Computed values

When the (100) surface of Ba-Ag-Au compound BaAg2Au3 (space group Cmcm) is calculated with r²SCAN, the electron work function is 2.83 eV. When Cu2 S2 Si1 Te2 Zn1 (space group C2) is calculated with the study of doping limits (r2SCAN, against HSE06's band edges), the n-type doping limit below the CBM is 1.12 eV and the lowest Fermi level attainable by p-type doping, referenced to the VBM is 0.11 eV. When promethium mercury selenide (Pm2HgSe) (space group P4/mmm) is calculated with r²SCAN (remark: 83% if the elements aren't told apart), the area fraction of the dominant facet family in the Wulff shape is 56 %. We ran r²SCAN on palladium sulfide (Pd3S8) (space group R-3) and found that its compression modulus is 76 GPa. When ordered Mg0.4Cd0.2Zn0.4S (space group Cm) is calculated with r²SCAN, the atomic volume is 21.9 Å^3/atom. We ran r2SCAN+rVV10 on Hf3SiO8 (space group P-43m) and found that its total magnetic moment per atom is 0.00 μ_B/atom. We ran G0W0 from r2SCAN, before the exciton on As1 Au1 F6 O2 S1 (space group P21/c) and found that its calculated QP gap Eg (G₀W₀, no e–h interaction) is 4.69 eV. When the (0001) surface of Zr-Ir compound Zr5Ir3 (space group P63/mcm) is calculated with r²SCAN, the electron work function is 3.48 eV. We ran r²SCAN on Ba12La8Ti8Nb7SbO60 (space group P3m1) and found that its total magnetic moment per atom is 0.00 μ_B/atom. We ran r²SCAN on the (010) surface of Ga2V3O8 (space group Cmce) and found that its surface energy is 1.25 J m⁻². We ran r2SCAN+D4 on Cd5 O1 S4 (space group I-4) and found that its atomic volume is 22.9 Å^3/atom. When ZnInGaO4 (R-3m) is measured, the density is 6.1 g/cm³ (single crystal, epitaxial film, X-ray reflectivity). When ZnInGaO4 (space group C2/m) is calculated with r²SCAN, the calculated density is 6.39 g/cm^3, the energy relative to the most stable decomposition products is 13 meV atom⁻¹ and the atomisation energy per atom is 4.47 eV/atom. Experiment gives Zr3N4 (Pnma) a band gap of 1.8 eV (optical absorption). When o-zirconium(IV) nitride is calculated with HSE06, the calculated electronic band gap is 1.99 eV. We ran r2SCAN+U+rVV10 on pyrochlore Lu2V2O7(211) (space group Fd-3m) (remark: perhaps lowered by a distortion) and found that its surface energy is 1.68 J m⁻². Experimentally, FeO (R-3m) has a volume of 10.07 Å³/atom (8 K, diffraction). We ran HSE06 on FeO (space group C2/c) and found that its atomic volume is 10.2 Å^3/atom. When cadmium beryllium telluride (Cd3BeTe4) (space group I-42m) is calculated with r2SCAN+rVV10, the atomic volume is 31.0 Å^3/atom. When ditantalum silicide(312) (space group I4/mcm) is calculated with r²SCAN, the electron work function is 4.19 eV. When sodium erbium scandium bromide (Na24Er7ScBr48) (space group P-1) is calculated with r2SCAN+rVV10, the calculated density is 4.13 g/cm^3 and the energy relative to the most stable decomposition products is 8 meV atom⁻¹. We ran r2SCAN+U on strontium manganese vanadium oxide (Sr16MnV7O32) (space group C2/m) (remark: the magnetic order is undecided) and found that its maximum local magnetic moment is 3.30 Bohr magnetons, its saturation magnetic polarisation Js is 0.16 T and its energy advantage of parallel spin alignment over the best alternative arrangement is 0.0 meV per magnetic atom. We ran r²SCAN on CaAg2Zn9 (space group I41/amd) and found that its atomic volume is 16.3 Å^3/atom. We ran r2SCAN, without spin-orbit coupling, over all directions on N2 Si1 Sr1 (space group P21/c) and found that its me* is 0.46 m_e. When the Sr-Cd compound Sr5Cd3 (space group I4/mcm) is calculated with r²SCAN, the total magnetic moment per atom is 0.00 μ_B/atom. When hafnium zirconium niobium carbide (HfZr8Nb7C16) (space group P-1) is calculated with r²SCAN, the calculated density is 7.47 g/cm^3, the energy relative to the most stable decomposition products is 0 meV atom⁻¹, the atomisation energy per atom is 7.71 eV/atom and the D(EF) is 0.28 per eV per atom. We ran r2SCAN+U+rVV10 on K3Na8Fe(NO3)2(SO4)6·6H2O (space group R-3) and found that its compression modulus is 34 GPa. When calcium platinum silicide (Ca2Pt2Si) (space group C2/c) is calculated with r2SCAN+rVV10, the ΔEf is -1.06 eV/atom. We ran r²SCAN on Ba3ZnB5O10(PO4) (space group Pmn21) and found that its total magnetic moment per atom is 0.00 μ_B/atom. We ran vdW-DF3-opt2 on Nb1 S4 Se2 Ta2(001) (space group Cmcm) and found that its electron work function is 6.03 eV. We ran r2SCAN0 on barium strontium aluminum oxide (Ba24Sr11AlO36) (space group Pm) and found that its ΔEf is -2.77 eV/atom. We ran r²SCAN on Ca1 O3 Sb1 (space group R3) and found that its calculated density is 4.85 g/cm^3, its energy relative to the most stable decomposition products is 143 meV atom⁻¹ and its atomisation energy per atom is 4.83 eV/atom. We ran PBEsol on C1 Hf4 O1 (space group P21/c) and found that its compression modulus is 183 GPa. As measured, RuSi (β, B2, Pm-3m) has a density of 8.5 g/cm³. We ran r²SCAN on CsCl-type RuSi (space group Pm-3m) (no spin) and found that its calculated density is 8.67 g/cm^3, its atomisation energy per atom is 6.13 eV/atom and its D(EF) is 0.12 per eV per atom. We ran HSE06 on Ag8 Hg3 Se16 Sn4 W1 (space group P1) and found that its calculated direct gap Eg^dir is 0.75 eV.